{"compound": "tetragonal tantalum germanide (Ta5Ge3)", "space_group": "I4/mcm, tetragonal", "method": "r2SCAN meta-GGA", "volume [Å³/atom]": 16.5}
{"compound": "tetragonal Ti-In compound Ti5In3", "space_group": "P4/mmm, tetragonal", "method": "r2SCAN meta-GGA", "volume [Å³/atom]": 18.9}
{"compound": "tetragonal BeZnGe2As4", "space_group": "I-4, tetragonal", "method": "r2SCAN meta-GGA", "volume [Å³/atom]": 21.1}
{"compound": "beta-Gd2Mo3O12", "space_group": "P-421m, tetragonal", "method": "r2SCAN+U", "volume [Å³/atom]": 17.4, "measured": "Gd2Mo3O12 (C2/c): volume = 13.74 Å³/atom (300 K, diffraction)"}